DFT results

HSE03 gives a (110) slab of tin monoselenide (film thickness ~8 Å) an ionization potential of 4.72 eV. DFT-PBEsol gives triclinic Rb2ZnP2Se6 (space group #2) a lattice constant a of 7.351 Å, a lattice constant b of 7.849 Å and a lattice constant c of 12.43 Å. PET-OMAD-S (machine-learned potential) gives a neutral Au antisite on the Ag site in orthorhombic PtAu4Ag (space group #65) (vs. pure elements, 36 atoms/cell) a defect formation energy of 0.11 eV. hybrid DFT (HSE06) predicts that rhombohedral Pt2CuIn4(11-20) surface (space group #166) (slab thickness = 10.7 Å) (remark: doubtful: it includes the strain energy of another functional's geometry) has a surface energy of 0.88 J/m². DFT (r2SCAN) gives Li-site Pt in ferroelectric LN (space group #161) (1/14 substitution) a net spin moment of the cell of 1 μB and a largest spin moment on one atom of 0.737 μB. DFT-PBEsol gives monoclinic Hf2PdSi2 (space group #12) a volume of 16.3 Å³ per atom. hybrid DFT (HSE06) gives tetragonal perovskite SZO a volume of 13.9 Å³ per atom. Measurements on SrZrO3 (Pnma) find a volume of 13.79 Å³/atom (diffraction). DFT (r2SCAN) gives a sheet of Hf2TiSe2Te4 (space group C2/m) (2 layers) a work function of 5.02 eV.